Simulation summary

Q: What does HSE03 give for Ga substituting for Sc in YScIn2N4 in R-3m (1 in 4)?
A: The calculated max. energy gap near E_F is 1.332 eV and the calculated gap between the highest occupied and lowest unoccupied levels is 1.332 eV.

Task: estimate the WC result for a neutral hydrogen interstitial in K₆Si₂O₇ in P2₁/c, #14 (30-site supercell).
Answer: calculated max. energy gap near E_F 2.960 eV and calculated gap between the highest occupied and lowest unoccupied levels 0.068 eV

Q: What does HSEsol give for the neutral oxygen vacancy (site 2 of 4) in Ti₂GeSiO₈ in C2, #5 (24-site supercell)?
A: The calculated max. energy gap near E_F is 4.068 eV and the calculated gap between the highest occupied and lowest unoccupied levels is 4.068 eV.

As measured, MoSe2 (P63/mmc) has a band gap of 1.1 eV (2H, bulk, indirect).
Task: estimate the PBE+D3(BJ) result for 2H-MoSe₂.
Answer: calculated max. energy gap near E_F 0.728 eV and calculated gap between the highest occupied and lowest unoccupied levels 0.728 eV

Task: estimate the DFT-HSE06 result for an indium-on-silicon substitution in Mg₂SiGeO₆ in R3, #146 (1 in every 4 substituted).
Answer: calculated max. energy gap near E_F 5.387 eV, calculated gap between the highest occupied and lowest unoccupied levels 0.000 eV, total spin magnetic moment of the cell 1 Bohr magnetons and maximum atom-resolved spin moment 0.097 Bohr magnetons

Measurements on Mg0.5Zn0.5O (alloy) find a band gap of 4.5 eV (film).
Q: What does DFT-r2SCAN give for the neutral magnesium vacancy in ordered Mg₀.₅Zn₀.₅O in C2/m, #12 (48-site supercell)?
A: The calculated max. energy gap near E_F is 2.939 eV and the calculated gap between the highest occupied and lowest unoccupied levels is 0.000 eV.

Task: estimate the DFT-HSE06 result for Rb₂Mg₂SbBi in P4mm, #99.
Answer: calculated max. energy gap near E_F 1.360 eV and calculated gap between the highest occupied and lowest unoccupied levels 1.360 eV

Q: What does DFT-r2SCAN give for a tin-on-indium substitution (site 5 of 5) in In₅AlP₄As₂ in Cm, #8 (1 in every 15 substituted)?
A: The calculated max. energy gap near E_F is 0.803 eV and the calculated gap between the highest occupied and lowest unoccupied levels is 0.000 eV.

Task: estimate the rev-vdW-DF2 result for W4S7Se in P3m1.
Answer: calculated max. energy gap near E_F 0.822 eV and calculated gap between the highest occupied and lowest unoccupied levels 0.822 eV

Experimentally, WS2 (P63/mmc) has a band gap of 1.35 eV (layer-type).
Task: estimate the DFT-PBEsol result for tungstenite (WS₂) in P6₃/mmc, #194.
Answer: calculated max. energy gap near E_F 0.951 eV and calculated gap between the highest occupied and lowest unoccupied levels 0.951 eV

As measured, undoped CsBe2BO3F2 (R32) has an optical gap of 8.23 eV (UV absorption edge).
Q: What does DFT-PBEsol give for the neutral boron vacancy in CsBe₂BO₃F₂ in R32, #155 (36-site supercell)?
A: The calculated max. energy gap near E_F is 4.566 eV and the calculated gap between the highest occupied and lowest unoccupied levels is 0.000 eV.

Task: estimate the DFT-PBEsol result for a molybdenum-on-vanadium substitution in CaV₂O₆ in C2/m, #12 (Mo doping level: 25%).
Answer: calculated max. energy gap near E_F 2.509 eV and calculated gap between the highest occupied and lowest unoccupied levels 0.000 eV